Simulation summary

When C15 MgZn2 (space group Fd-3m) is calculated with LDA, the electronic density of states near the Fermi level (within about 0.2 eV) is 0.214 states/eV per atom.
We ran r2SCAN on ZrWN₂ (space group P3̄m1) and found that its electronic density of states near the Fermi level (within about 0.2 eV) is 0.281 states/eV per atom.
We ran revTPSS on InSn (space group P6₃/mmc) (remark: doubtful: the k-mesh, or the interpolation on it, may be too coarse) and found that its electronic density of states near the Fermi level (within about 0.2 eV) is 0.541 states/eV per atom and its Fermi-surface average of vF is 11.07 10⁵ m/s.
When IrNi3GeSi3 (space group Pm) is calculated with r2SCAN, the electronic density of states near the Fermi level (within about 0.2 eV) is 0.259 states/eV per atom.
When 1T-PtSe2 (space group P-3m1) (+1.5% biaxial strain in the (0001) plane, other dimensions held) is calculated with PBE+D3(BJ), the electronic density of states near the Fermi level (within about 0.2 eV) is 0.248 states/eV per atom, the elastic strain energy is 6.763 meV/atom and the mean biaxial stress (tension positive) is 3.551 GPa.
When RuNi₃Si₄ (space group Pm) is calculated with PBEsol, the electronic density of states near the Fermi level (within about 0.2 eV) is 0.217 states/eV per atom.
When TiPtS₂Se₂ (space group P3̄m1) (under biaxial strain of +1% in the (0001) plane) is calculated with r²SCAN+rVV10 (remark: doubtful), the electronic density of states near the Fermi level (within about 0.2 eV) is 0.264 states/eV per atom.
We ran PBE on Ni3AuAg2 (space group P-3m1) (on the lattice of Ni3AuIn2) (remark: doubtful) and found that its electronic density of states near the Fermi level (within about 0.2 eV) is 1.298 states/eV per atom and its spin polarization near the Fermi level is -59.50 %.
We ran PBEsol on InAlNSb (space group R3m) (-2.25% uniaxial strain along [1-100], other dimensions held) and found that its electronic density of states near the Fermi level (within about 0.2 eV) is 0.247 states/eV per atom.
When AgPbSn (space group Fmmm) is calculated with PBEsol, the electronic density of states near the Fermi level (within about 0.2 eV) is 0.390 states/eV per atom.
When Ni (nickel) is calculated with BLYP, the electronic density of states near the Fermi level (within about 0.2 eV) is 1.730 states/eV per atom, the Fermi-surface average of vF is 2.756 10⁵ m/s, the spin polarization near the Fermi level is -80.40 % and the maximum site-projected spin moment is 0.633 μB. Experimentally, Ni (Fm-3m) has an ordered moment of 0.62 μB (for Ni, neutron scattering).
We ran WC on hcp lithium metal and found that its electronic density of states near the Fermi level (within about 0.2 eV) is 0.488 states/eV per atom.
When Bi₂Sb₂P₃Cl₃ (space group Cm) is calculated with PBEsol, the electronic density of states near the Fermi level (within about 0.2 eV) is 0.285 states/eV per atom.
We ran PBEsol on LuAg₂In (space group Fm3̄m) and found that its electronic density of states near the Fermi level (within about 0.2 eV) is 0.334 states/eV per atom and its Fermi-surface average of vF is 7.786 10⁵ m/s.
When CoPtNi₂Al₄ (space group I4/mmm) (-1.5% (001) biaxial strain, out-of-plane dimension fixed) is calculated with revPBE, the electronic density of states near the Fermi level (within about 0.2 eV) is 0.478 states/eV per atom, the spin polarization near the Fermi level is -21.37 % and the maximum site-projected spin moment is 0.831 μB.
We ran LDA on ScTiH₄ (space group R3̄m) and found that its electronic density of states near the Fermi level (within about 0.2 eV) is 0.339 states/eV per atom.
We ran PBEsol on rock-salt indium(III) nitride (space group Fm3̄m) (+1.5% (001) biaxial strain, out-of-plane dimension fixed) (remark: doubtful) and found that its electronic density of states near the Fermi level (within about 0.2 eV) is 0.018 states/eV per atom and its elastic strain energy is 6.529 meV/atom.
We ran GFN1-xTB (tight binding) on FeTi2S2Se2 (space group C2/m) (at 5 GPa) (remark: doubtful: it relaxed to a cell whose proportions differ from the given one's by over 8%) and found that its electronic density of states near the Fermi level (within about 0.2 eV) is 1.870 states/eV per atom.
We ran PBE on γ-Nb₄N₃ (space group I4/mmm) (under biaxial strain of -1.6% in the (001) plane) and found that its electronic density of states near the Fermi level (within about 0.2 eV) is 0.372 states/eV per atom.
When PtIrAl (space group P3m1) is calculated with r²SCAN+rVV10, the electronic density of states near the Fermi level (within about 0.2 eV) is 0.345 states/eV per atom and the Fermi-surface average of vF is 7.574 10⁵ m/s.
When GaIn₂N₂As (space group P3m1) is calculated with LDA, the electronic density of states near the Fermi level (within about 0.2 eV) is 0.091 states/eV per atom.
We ran rev-vdW-DF2 on SrNaInHg (space group P4/nmm) and found that its electronic density of states near the Fermi level (within about 0.2 eV) is 0.620 states/eV per atom.
We ran MS2 on RuLiGa2 (space group Fm-3m) and found that its electronic density of states near the Fermi level (within about 0.2 eV) is 0.413 states/eV per atom and its Fermi-surface average of vF is 7.081 10⁵ m/s.
When ReB₄ (rhenium tetraboride) (space group Immm) (under biaxial strain of +0.75% in the (010) plane) is calculated with PBE, the electronic density of states near the Fermi level (within about 0.2 eV) is 0.213 states/eV per atom, the elastic strain energy is 1.898 meV/atom and the mean biaxial stress (tension positive) is 5.233 GPa.
We ran r²SCAN+rVV10 on WTiO₄ (space group Cmmm) and found that its electronic density of states near the Fermi level (within about 0.2 eV) is 0.612 states/eV per atom.
When La₂CoTiO₆ (space group Fm3̄m) is calculated with r2SCAN (remark: not the ground state), the electronic density of states near the Fermi level (within about 0.2 eV) is 0.472 states/eV per atom, the spin polarization near the Fermi level is -100 % and the maximum site-projected spin moment is 2.570 μB. Experimentally, La2CoTiO6 (P21/c) has an ordered moment of 2.88 μB (for Co, 1.5 K, neutron powder diffraction).
When ordered TaAs₀.₅P₀.₅ (space group Imm2) (-2.25% (001) biaxial strain, out-of-plane dimension fixed) is calculated with TPSS (remark: doubtful), the electronic density of states near the Fermi level (within about 0.2 eV) is 0.126 states/eV per atom.
When Sn₂Si₂CGe₃ (space group Amm2) (uniaxial [010] strain of +1.5%) is calculated with PBEsol, the electronic density of states near the Fermi level (within about 0.2 eV) is 0.190 states/eV per atom, the elastic strain energy is 0.808 meV/atom and the uniaxial stress (tension positive) is 0.964 GPa.
We ran LDA on Si₅C₃Ge₂ (space group I4̄m2) (uniaxial ε_[001] = +3.6%, ε⊥ = 0) and found that its electronic density of states near the Fermi level (within about 0.2 eV) is 0.243 states/eV per atom.
When PtNi₃Si₄ (space group P4/mmm) is calculated with LDA, the electronic density of states near the Fermi level (within about 0.2 eV) is 0.320 states/eV per atom.
We ran PBEsol on In₂SiS (space group R3m) and found that its electronic density of states near the Fermi level (within about 0.2 eV) is 0.184 states/eV per atom and its Fermi-surface average of vF is 3.800 10⁵ m/s.
When Pd (palladium) is calculated with PBE, the electronic density of states near the Fermi level (within about 0.2 eV) is 2.166 states/eV per atom, the Fermi-surface average of vF is 2.846 10⁵ m/s, the GH is 46.80 GPa, the Young's modulus (Voigt–Reuss–Hill average) is 128.3 GPa, the C11 is 199.9 GPa and the C12 is 149.3 GPa. Experimentally, it has a shear modulus of 48 GPa (fcc, 293 K), a Young's modulus of 121 GPa, a C11 of 227 GPa (single crystal) and a C12 of 176.1 GPa (fcc, 0 K).